First-principles data

Nb4AlC3 MAX phase
functional: vdW-DF-cx
cell length a: 3.128 Å
unit-cell edge length c: 24.194 Å
observed: a = 3.123, c = 24.109 Å (413 MAX phase)

Mn3O4 (space group I41/amd, No. 141)
functional: HSE06 hybrid DFT
remark: the highest of several in any direction
LO phonon frequency at Γ: 724 cm^-1

Re2O7 (space group P212121, No. 19)
functional: HSE06+D3
remark: D3 may have made this false
enthalpy of formation: -1.39 eV per atom
observed: formation enthalpy -1243 kJ/mol (298 K)

V2AlC MAX phase (space group P63/mmc)
functional: HSE06 hybrid DFT
cell length a: 2.874 Å
unit-cell edge length c: 12.992 Å
observed: a = 2.91, c = 13.1 Å (MAX phase, single crystal)

YNiAl2 (space group Cmcm, No. 63)
functional: optB86b-vdW
enthalpy of formation: -0.67 eV per atom

γ-InSe
functional: MS2
cell length a: 4.019 Å
unit-cell edge length c: 26.370 Å
observed: a = 4, c = 24.946 Å (γ-3R, single crystal)

ScCu2 (space group I4/mmm, No. 139)
functional: revPBE+D3
cell length a: 3.214 Å
unit-cell edge length c: 8.198 Å

calcite-type FeBO3
functional: BEEF-vdW
volume: 9.3 Å^3/atom
observed: volume 8.95 Å³/atom (diffraction)

orthorhombic BaI2 (space group Pnma, No. 62)
functional: vdW-DF2
volume: 46.4 Å^3/atom
observed: volume 42.18 Å³/atom (diffraction)

LaAu2Ge2 (space group I4/mmm, No. 139)
functional: rVV10
enthalpy of formation: -0.56 eV per atom

MoF5 (space group C2/m, No. 12)
functional: RPBE
remark: it relaxed far from the starting structure
net magnetic moment μ: 0.00 Bohr magnetons per atom

chalcopyrite ZnGeAs2 (space group I-42d)
functional: r2SCAN meta-GGA
atomization energy per atom: 2.99 eV per atom

half-Heusler ZrNiSn (space group F-43m, No. 216), with r2SCAN cell and atomic positions
functional: RPA
remark: from hcp Zr and white Sn
enthalpy of formation: -0.78 eV per atom

perovskite YTiO3 (space group Pnma, No. 62)
functional: r²SCAN0
calculated minimum direct band gap: 3.42 eV
observed: band gap 1.0 eV (Mott gap, approximate)

CuMnO2 (space group C2/m, No. 12)
functional: revPBE+D3, Reuss's bound, as under hydrostatic pressure
B_0: 99 GPa
observed: bulk modulus 116 GPa (monoclinic distorted delafossite, powder, synchrotron XRD in diamond anvil cell)

α-LiFePO4
functional: r2SCAN meta-GGA
cell length a: 10.296 Å
lattice constant b: 5.992 Å
unit-cell edge length c: 4.682 Å
observed: a = 10.316, b = 6.01, c = 4.699 Å (293 K, diffraction, on the paper's own axes)